Simulation summary

trigonal ordered In0.5Ga0.5P0.5Sb0.5(11-20) slab (space group P3m1), t_film = 6.3 Å by r2SCAN+D3(BJ) => calculated bandgap 0.5 eV
tetragonal SrMgZnGa2(100) slab (space group I-4m2), t_film = 4.4 Å by DFT-HSE06 => calculated bandgap 0.0 eV
trigonal Y3PdAg2(11-20) slab (space group P-3m1), t_film = 7.5 Å by r2SCAN+SOC => calculated bandgap 0.0 eV
GaTaO4 (space group Pna21) by HSE12 => calculated bandgap 5.3 eV; vs observed: GaTaO4 (P2/c): band gap = 4.61 eV (powder, diffuse reflectance)